First-principles data

TiAu3Zn3 (space group R-3), (10-11) surface, 11.0 Å film / LDA / net magnetization: 0.00 μB/atom
CoPdAs6 (space group C2/m), (100) surface, 8.4 Å film / MACE-MPA-0 (machine-learned potential) / γ_surf: 0.82 J m-2
V5Cr4Ni(110) (space group P4/mmm), 8.2 Å film / PBEsol / workfunction: 4.85 eV
Nb4SiBi2, (100) film, about 10 Å thick (on the ordered crystal's own axes), with V for the outermost Nb / PBEsol / DOS near EF (about ±0.2 eV): 0.662 states/eV per atom / spin polarization ratio near the Fermi energy: -6.97 % / highest spin moment of any atom: 0.456 μ_B
ScTeSe4 (space group C2/m), sheet, 2 layers / rVV10 / energy of cleavage: 0.43 J m-2
LaNiCuSi2 (space group P4/nmm) / r2SCAN / E_f: -0.70 eV per atom
ordered Ga0.5Al0.5As0.5Sb0.5(010) (space group Cm), 8.0 Å film / r2SCAN+D3(BJ) / γ_surf: 0.62 J m-2
Mo9Pt2Ag (space group P2/m), neutral Ag antisite on the Pt site (AgPt), 24-atom cell / optB88-vdW / DOS near EF (about ±0.4 eV): 0.755 states/eV per atom
SrScAs(100) (space group I4/mmm), 4.4 Å film / r2SCAN+SOC / workfunction: 2.90 eV
Y3PtZn2 (space group P-3m1) / PBEsol / atomic volume: 21.2 Å³/atom
BaAu2VSe4 (space group I222) / r2SCAN / net magnetization: 0.13 μB/atom
RhPt4 (space group R-3m), (10-11) surface, 4.8 Å film / LDA / DOS near EF (about ±0.2 eV): 1.791 states/eV per atom
Ti5Ge3 (space group P6_3/mcm), Fe substituting for Ti (FeTi) (8-fold site), 1 in 20 / r2SCAN / DOS near EF (about ±0.4 eV): 0.660 states/eV per atom / spin polarization ratio near the Fermi energy: -1.05 % / highest spin moment of any atom: 2.688 μ_B
Sr2Cu3Ga4Ge (space group P-4m2), Si substituting for Ga (SiGa) (site 1 of 3), 25% Si / SCAN+rVV10 / DOS near EF (about ±0.4 eV): 0.307 states/eV per atom
Ta2RuCo2Ni3 (space group Amm2) / r2SCAN / mass density: 12.62 g cm⁻³ / nearest-neighbor distance averaged over all atoms: 2.564 Å / lattice parameter a: 3.631 Å / b: 7.316 Å / lattice constant c: 7.502 Å / mean Co–neighbor distance (12 nearest neighbors): 2.596 Å
LaPdSi(11-20) (space group P6_3/mmc), 4.2 Å film / r2SCAN / workfunction: 3.60 eV
HMnOCl (space group Cmc2_1), neutral Mn vacancy (VMn), 32-atom cell / r2SCAN / net μ_spin per cell: 5 μ_B / highest spin moment of any atom: 4.402 μ_B
Pb3SnS4 (space group R-3m), neutral Sn vacancy (VSn), 32-atom cell / PBEsol / calculated energy gap between occupied and unoccupied states: 0.000 eV
Sc2Bi3SbTe9 (space group P1), neutral Te vacancy (VTe) (site 4 of 9), 30-atom cell, from the pure elements / LDA (remark: doubtful: it includes the strain energy of another functional's geometry) / defect formation enthalpy ΔHf: 1.67 eV
H2MnOCl2 (space group Pnma) / r2SCAN / E_f: -1.36 eV per atom; vs experiment: formation enthalpy -786.7 kJ/mol (298 K, tensimetry)
hexagonal tungsten carbide, Zr substituting for W (ZrW), 1 in 18 / PBEsol / DOS near EF (about ±0.4 eV): 0.260 states/eV per atom
Ag2ZnCl4 (space group I-4), Au substituting for Zn (AuZn), 1 in 5 / HSE06 (remark: doubtful: it includes the strain energy of another functional's geometry) / substitution energy E_sub: 4.17 eV
CdHg2S3 (space group C2), neutral Cu interstitial (Cu_i), 24-atom cell / r2SCAN+D3(BJ) / displacement d_max of the most displaced host atom: 0.550 Å
MoNiCu (space group P-6m2), neutral Ni vacancy (VNi), 36-atom cell / r2SCAN / average displacement of first-nearest-neighbor atoms away from the defect site: -0.030 Å / displacement d_max of the most displaced host atom: 0.109 Å
iodine (I) (space group Cmcm), substitutional Se (SeI) (site 2 of 2), 1 in 32 / HSE06+D3(BJ) / calculated widest band gap in the vicinity of the Fermi level: 1.229 eV / net μ_spin per cell: 1 μ_B / highest spin moment of any atom: 0.369 μ_B; vs experiment: undoped I (Cmce): band gap 1.24 eV
face-centered cubic platinum / r2SCAN / lattice parameter a: 3.940 Å; vs experiment: a = 3.923 Å (cubic, 300 K)
Zr2NbAg, (110) film, about 7 Å thick / PBEsol / workfunction: 4.18 eV
Ca4BiTe2Br (space group I4/mmm), Sb substituting for Te (SbTe), 1 in 10 / r2SCAN / substitution energy E_sub: 2.26 eV
Ti4InGeC2(11-20) (space group P-6m2), 7.7 Å film / r2SCAN+SOC / DOS near EF (about ±0.2 eV): 0.555 states/eV per atom
NiBiSe, (001) film, about 9 Å thick, with In for the outermost Bi / PBEsol / workfunction: 4.25 eV
A15 trivanadium silicide, Cr substituting for vanadium (Cr_V), 8.33% Cr / r2SCAN+rVV10 (remark: doubtful: the cells may differ in a second way, such as a distortion that only some of them made, so their differences needn't come from the stated change) / DOS near EF (about ±0.4 eV): 1.106 states/eV per atom
Ca2LaFeO6 (space group R-3) / r2SCAN (remark: not the ground state) / highest spin moment of any atom: 2.564 μ_B